Simulation summary

With r2SCAN+rVV10, we obtain for SnWMoSe6 (space group Cm, #8) (lattice fixed to that of SnWMoS6) a theoretical bandgap of 0.00 eV.
Calculations on Al4N3P (space group Pm) with rSCAN yield a theoretical bandgap of 1.06 eV.
Calculations on CaWO4 (space group I41/amd, #141) with M06-SX yield a theoretical bandgap of 6.59 eV.
With N12, we obtain for Hg2MgZn3S6 (space group Cm, #8) (shear strain of +6.75% between the [001] and [010] directions) a theoretical bandgap of 1.01 eV.
Calculations on Cs2MoOBr5 (space group I4mm, #107) (under biaxial strain of +3% in the (001) plane) with N12-SX yield a theoretical bandgap of 2.35 eV.
Experimentally, unstrained TaAl3 (I4/mmm) has a band gap of 0 eV (metallic, no gap). With hybrid DFT (HSE06), we obtain for D022 TaAl3 (under biaxial strain of -1% in the (001) plane) a theoretical bandgap of 0.00 eV.
Calculations on SnIn4Se7 (space group P-3m1, #164) with mTASK yield a theoretical bandgap of 0.00 eV.
As measured, unstrained Ta3Au (A15, Pm-3n) has a band gap of 0 eV (a metal, no gap). With DFT (LDA), we obtain for A15 Ta3Au (under biaxial strain of +1% in the (001) plane) a theoretical bandgap of 0.00 eV.
With hybrid DFT (HSE06), we obtain for LiIrTe2 (space group P63/mmc) a theoretical bandgap of 0.91 eV.
With DFT (r2SCAN), we obtain for FrPtF6 (space group R-3m) (+2% biaxial strain in the (0001) plane) a theoretical bandgap of 0.00 eV.
With DFT (PBEsol), we obtain for LaBiO2Se (space group P21/m) (-1.5% uniaxial strain along [001]) a theoretical bandgap of 2.23 eV.
Calculations on cubic BaMoO3 (+1% uniaxial deformation along [001], cell otherwise fixed) with LDA (VWN) yield a theoretical bandgap of 0.00 eV.
Calculations on Be2Mg2OTe3 (space group P-4m2, #115) with hybrid DFT (HSE06) yield a theoretical bandgap of 1.84 eV.
Calculations on LuOs2Si2 (space group I4/mmm, #139) with hybrid DFT (HSE06) yield a theoretical bandgap of 0.00 eV.
Calculations on ScInN2 (space group P3m1) with hybrid DFT (HSE06) yield a theoretical bandgap of 2.44 eV.
Calculations on InAl2P2Sb (space group P3m1, #156) (biaxially strained by +3.6% in the (0001) plane, cell otherwise fixed) with DFT (PBEsol) yield a theoretical bandgap of 0.00 eV.
With DSH, we obtain for RbCaH2F (space group P4/mmm, #123) (+1.6% [100] uniaxial strain) a theoretical bandgap of 6.18 eV.
Calculations on MgLi2SnS4 (space group I-42m, #121) with LDA+U yield a theoretical bandgap of 2.11 eV.
Calculations on BaSb2O4 (space group R-3m, #166) with revM06 yield a theoretical bandgap of 4.38 eV.
Calculations on TaAs (space group P-6m2, #187) with hybrid DFT (HSE06) yield a theoretical bandgap of 0.00 eV.
Calculations on Mg2Zn2S3Te (space group Amm2, #38) (-3.6% uniaxial deformation along [010], cell otherwise fixed) with hybrid DFT (HSE06) yield a theoretical bandgap of 2.13 eV.
In the lab, Ag2GeS3 (Cmc21) shows an optical gap of 2.04 eV (extrapolated as for an indirect gap, at an unstated temperature, by diffuse reflectance, on a polycrystalline sample). Calculations on Ag2GeS3 (space group Cmc21, #36) with DFT (LDA) yield a theoretical bandgap of 0.54 eV.
Calculations on Ba4Sb2O (space group I4mm) with WC yield a theoretical bandgap of 0.62 eV.
With r2SCAN0+SOC, we obtain for BaPBiO6 (space group P312, #149) a theoretical bandgap of 4.38 eV.
Calculations on MoSi2-type Ti2Zn with vdW-DF-cx yield a theoretical bandgap of 0.00 eV.
Calculations on Ca2ThS4 (space group Cmmm, #65) (-4.5% [001] uniaxial strain) with DFT (PBEsol) yield a theoretical bandgap of 2.11 eV.
With DFT (PBEsol), we obtain for Ga4P2AsSb (space group P3m1, #156) a theoretical bandgap of 0.00 eV.
Calculations on CdIn4Bi4S (space group R3m, #160) with DFT (r2SCAN) yield a theoretical bandgap of 0.00 eV.
In the lab, In0.5Al0.5P (alloy, F-43m) shows a smallest direct gap of 2.61 eV (film, 6e+17 carriers per cm³, p-type cladding layer in laser structure, photoreflectance). Calculations on ordered In0.5Al0.5P (space group P3m1, #156) (under biaxial strain of +3% in the (0001) plane) with DD-RSH-CAM yield a theoretical bandgap of 2.02 eV.
With hybrid DFT (HSE06), we obtain for MgSrNF (space group R3m, #160) a theoretical bandgap of 2.39 eV.
With HSEsol, we obtain for MgSeO4 (space group I-4, #82) a theoretical bandgap of 6.34 eV.
With hybrid DFT (HSE06), we obtain for CdSn2I3Br3 (space group Cm, #8) a theoretical bandgap of 2.46 eV.